Formula, Space group, Case, experimental value, Method, Remark, Result
V2O5, P-1, "Re-on-vanadium substitution (Re_V) (5-fold site), 1 in 8", "undoped V2O5 (layered bulk V2O5, Pmmn): optical gap 2.35 eV (optical measurement from earlier literature)", DD-PBE0, doubtful, theoretical largest gap near E_F 1.270 eV
BaWN3, P1, "C-on-N substitution (C_N) (site 5 of 6), 1 in 18", -, AM05, -, theoretical energy separation between the highest filled and lowest empty states 0.016 eV
NbAsTe, C2/m, -, -, DFT-LDA, -, electronic density of states near the Fermi level (within about 0.4 eV) 0.654 states/eV per atom
Cu2HfP2, C2/m, -, -, DFT-LDA, -, electronic density of states near the Fermi level (within about 0.4 eV) 0.166 states/eV per atom
Sr2RuGa, R3m, -, -, HSE06 hybrid DFT, -, compression modulus 26 GPa
Ba2SrIn, I-4, -, -, PET-OMat-S (machine-learned potential), -, elastic modulus C44 5.33 GPa; Poisson's ratio (Voigt–Reuss–Hill average) 0.351
TiNb2Mn3, P4/mmm, -, -, DFT (PBEsol), -, lowest q = 0 optical phonon frequency ν_opt (minus sign if imaginary) 98.74 cm⁻¹
CaMnRuSi2, I-4m2, "(100) surface, 4.0 Å film", -, HSE06 hybrid DFT, -, electronic density of states near the Fermi level (within about 0.2 eV) 0.399 states/eV per atom; DOS spin polarization near E_F 33.74 %; max. atomic spin moment m_s 4.212 μB